Simulation summary

formula & space group & system & functional & remark & result & experiment \\
\hline
WPt & R$\bar{3}$m, No. 166 & - & EAM (force field) & - & volume per atom 16.1 A^3/atom & - \\
CSi$_2$O$_6$ & C222, No. 21 & - & DFT-PBEsol & doubtful: it includes the strain energy of another functional's geometry & E$_{form}$ -2.09 eV/atom & - \\
HfZr$_2$SiO$_8$ & P$\bar{4}$m2, No. 115 & - & SevenNet-0 (machine-learned potential) & without LO-TO splitting & maximum zone-center phonon frequency (no LO-TO splitting) 710 cm^-1 & - \\
AuCuSn$_2$ & R3, No. 146 & - & PET-OMAD-S (machine-learned potential) & - & G$_H$ 25.59 GPa; isotropic Young's modulus in the Voigt–Reuss–Hill (VRH) scheme 69.77 GPa; elastic constant C$_{11}$ 110.0 GPa; elastic constant C$_{12}$ 75.64 GPa; elastic constant C$_{13}$ 61.91 GPa; elastic constant C$_{33}$ 150.8 GPa & - \\
ZrPCl & P3m1 & - & PET-OMat-S+D3(BJ) (machine-learned potential) & - & G$_H$ 21.55 GPa; isotropic Young's modulus in the Voigt–Reuss–Hill (VRH) scheme 53.43 GPa; elastic constant C$_{11}$ 109.0 GPa; elastic constant C$_{12}$ 25.67 GPa; elastic constant C$_{13}$ 10.90 GPa; elastic constant C$_{33}$ 38.32 GPa & - \\
SnC$_9$Si$_6$ & P3m1, No. 156 & - & DFT-PBE & - & volume per atom 10.8 A^3/atom & - \\
CuYS$_2$ & I$\bar{4}$2d, No. 122 & - & DFT-PBE & - & elastic constant C$_{33}$ 82.83 GPa; elastic constant C$_{44}$ 11.70 GPa; Poisson's ratio (Voigt–Reuss–Hill average) 0.432; isotropic aggregate V$_P$ 4.317 km s⁻¹; polycrystalline shear wave velocity 1.498 km s⁻¹; Debye temperature derived from elastic moduli 177.0 K & - \\
Co$_2$PGe & P$\bar{6}$m2, No. 187 & - & DFT-PBEsol & - & E$_{form}$ -0.44 eV/atom & - \\
Nb$_3$WC$_2$ & Cm, No. 8 & - & DFT-r2SCAN & - & volume per atom 13.6 A^3/atom & - \\
ordered InSe$_{0.75}$S$_{0.25}$ & P3m1, No. 156 & - & PET-MAD-S 1.6+D3(BJ) (machine-learned potential) & - & G$_H$ 15.95 GPa; isotropic Young's modulus in the Voigt–Reuss–Hill (VRH) scheme 40.71 GPa; elastic constant C$_{11}$ 72.26 GPa; elastic constant C$_{12}$ 26.24 GPa; elastic constant C$_{13}$ 13.18 GPa; elastic constant C$_{33}$ 39.84 GPa & - \\
cubic Ag2O & Pn-3m & +1.5% uniaxial strain along [110] & DFT-PBEsol & - & volume per atom 17.3 A^3/atom & unstrained Ag2O (Pn-3m): volume 17.50 Å³/atom (diffraction) \\
CoCuSn$_2$ & P$\bar{3}$m1, No. 164 & -0.8% isotropic strain within the (11$\bar{2}$0) plane & PET-OMat-S (machine-learned potential) & - & E$_{strained}$ − E$_{unstrained}$ 0.939 meV atom⁻¹; mean biaxial stress (tension positive) -1.053 GPa & - \\
Co$_5$Cu & P$\bar{6}$2m, No. 189 & uniaxial strain ∥ [1$\bar{1}$00]: +1.2% & vdW-DF2 & - & magnetization M 1.33 μB/atom & - \\
AuLi$_5$Cl$_6$ & R3, No. 146 & +2.4% [0001] uniaxial strain, lateral dimensions fixed & PBE0@PBE & - & computed E$_g$^dir 4.783 eV & - \\
Sb$_2$Se$_2$Te & R$\bar{3}$m, No. 166 & +2% isotropic strain within the (0001) plane & PET-OMAD-S+D3(BJ) (machine-learned potential) & - & E$_{strained}$ − E$_{unstrained}$ 3.835 meV atom⁻¹; mean biaxial stress (tension positive) 1.092 GPa & - \\
BaCd$_2$P$_2$ & P$\bar{3}$m1, No. 164 & -2.4% isotropic strain within the (0001) plane & CHGNet 0.3.0 (machine-learned potential) & - & volume per atom 25.9 A^3/atom & - \\
La$_2$FeVO$_6$ & P4/mmm, No. 123 & - & PBE+U & - & computed band gap 0.00 eV & - \\
MoVS$_4$ & - & 2D sheet, in-plane uniaxial ε = +1%, ⊥ shortest lattice translation & DFT-PBEsol & - & WF 6.00 eV & - \\
Sc$_2$GaN$_3$ & I4/mmm, No. 139 & - & DFT-PBE & - & E$_{form}$ -1.30 eV/atom & - \\
ordered Sn$_{0.5}$Ge$_{0.5}$Se$_{0.75}$Te$_{0.25}$ & P4/mmm, No. 123 & - & DFT (LDA) & - & volume per atom 24.6 A^3/atom & - \\
ordered MgS$_{0.5}$Se$_{0.5}$ & R$\bar{3}$m, No. 166 & - & PBEsol+D3(BJ) & - & volume per atom 18.4 A^3/atom & - \\
ordered Ta$_{1.5}$Nb$_{1.5}$Si$_2$ & Amm2, No. 38 & - & DFT-r2SCAN & - & E$_{form}$ -0.64 eV/atom & - \\
anatase hafnium dioxide & - & - & PET-OMat-S+D3(BJ) (machine-learned potential) & - & volume per atom 14.0 A^3/atom & HfO2 (P21/c): volume 11.53 Å³/atom (diffraction) \\
L12 Pd3Fe & Pm-3m & +2.4% biaxial strain in the (001) plane & MEAM (force field) & - & E$_{strained}$ − E$_{unstrained}$ 6.738 meV atom⁻¹; mean biaxial stress (tension positive) 2.996 GPa & - \\
TiSiC2 & P3m1 & on the lattice of ZrSiC2 & DFT-PBEsol & doubtful & CBM effective mass 1.19 m₀ & - \\
MAX-phase niobium gallium carbide & - & - & DFT-r2SCAN & - & E$_{form}$ -0.64 eV/atom & - \\
ScIn$_3$O$_6$ & Cm, No. 8 & - & DFT-PBE & - & E$_{form}$ -1.99 eV/atom & - \\
rock-salt InN & Fm-3m & -0.75% biaxial strain in the (001) plane & DFT-PBEsol & - & E$_{strained}$ − E$_{unstrained}$ 1.476 meV atom⁻¹; mean biaxial stress (tension positive) -2.372 GPa & - \\
SnGeSe2 & Cm & - & DFT-PBE & - & average distance from the Se site to its 6 nearest neighbors 2.971 angstrom & - \\
β-elemental tin & I4$_1$/amd, No. 141 & +2% isotropic strain within the (001) plane & PW91 & - & lowest Γ-point phonon frequency excluding acoustic modes (imaginary reported as negative) 28.19 cm^-1 & - \\
VWN$_2$ & P3m1, No. 156 & - & DFT-PBE & doubtful: it includes the strain energy of another functional's geometry & E$_{form}$ -0.68 eV/atom & - \\
BaCaRuO$_4$ & I4mm, No. 107 & - & DFT-PBE & - & density of states within about 0.2 eV of the Fermi energy 0.520 states/eV per atom & - \\